Calculated properties

Re$_3$S$_6$Se$_2$V [P3m1, trigonal] / LDA / N(E) within ~0.4 eV of E$_F$: 0.823 states/eV per atom / degree of spin polarisation around E$_F$: 2.16 % / maximum atom-resolved spin moment: 0.441 μ_B
Fe$_4$InTi$_3$ [P4/mmm, tetragonal] / r2SCAN / N(E) within ~0.2 eV of E$_F$: 0.423 states/eV per atom
AuI$_4$O$_{12}$Rb [C2, monoclinic] / HSE06 / calculated band-gap energy: 3.74 eV [lab value: band gap 2.5 eV]
Te$_2$V [P6$_3$mc, hexagonal], at 0.5 GPa / rev-vdW-DF2 / average volume per atom: 24.8 Å³/atom [lab value: Te2V (C2/m) at ambient pressure: volume 24.47 Å³/atom (diffraction)]
Nb2RuIrO8 [Imm2] / r2SCAN / formation energy from the elements: -2.08 eV/atom
AgGaS2 [P3m1], +1.5% uniaxial strain along [11-20] / GLLB-SC (remark: doubtful: the cells may differ in a second way, such as a distortion that only some of them made, so their differences needn't come from the stated change) / average electron effective mass: 0.39 m_e
Re$_3$Ru [P2$_1$/m, monoclinic] / PET-OMat-S (machine-learned potential) / Hill-averaged shear modulus G$_H$: 143.4 GPa / Young's modulus (Voigt–Reuss–Hill average): 374.5 GPa / isotropic Poisson ratio (VRH): 0.306 / longitudinal sound speed in the polycrystalline material: 5.264 km s⁻¹ / S-wave velocity of the polycrystalline material: 2.783 km s⁻¹ / Debye temperature Θ$_D$ from the average sound velocity: 377.3 K
MgHfYAg [P4mm] / TM / calculated band-gap energy: 0.00 eV
AgY [Cmcm, orthorhombic] / WC / N(E) within ~0.2 eV of E$_F$: 0.910 states/eV per atom / mean carrier speed at the Fermi energy: 3.021 10⁵ m/s
Al$_6$InP$_7$ [R3m, rhombohedral], [11$\bar{2}$0] axis strained uniaxially by +1% / SevenNet-l3i5 (machine-learned potential) / average volume per atom: 21.6 Å³/atom
Ba$_2$S$_4$Tc [I4/mmm, tetragonal] / PBEsol / average volume per atom: 23.5 Å³/atom
IrMo$_2$Pt$_5$ [Amm2, orthorhombic], (001) plane strained biaxially by -2% / r2SCAN / N(E) within ~0.2 eV of E$_F$: 0.811 states/eV per atom / strain energy: 20.01 meV per atom / average in-plane stress (σ$_{xx}$ + σ$_{yy}$)/2 (tensile > 0): -10.69 GPa
Hg2TlAlCl4 [Cm] / HSE06 / calculated band-gap energy: 1.68 eV
AlOSc$_3$ [Pm$\bar{3}$m, cubic], (111) plane strained biaxially by -3% / r2SCAN-L / N(E) within ~0.2 eV of E$_F$: 0.641 states/eV per atom / strain energy: 24.35 meV per atom / average in-plane stress (σ$_{xx}$ + σ$_{yy}$)/2 (tensile > 0): -7.723 GPa
CaF$_6$Os [R$\bar{3}$m, rhombohedral] / SCAN+rVV10 (remark: doubtful: it includes the strain energy of another functional's geometry) / formation energy from the elements: -2.66 eV/atom
CrF$_5$Mg [C2/c, monoclinic], using the MnCrF$_5$ cell parameters / HSE06 / calculated band-gap energy: 4.74 eV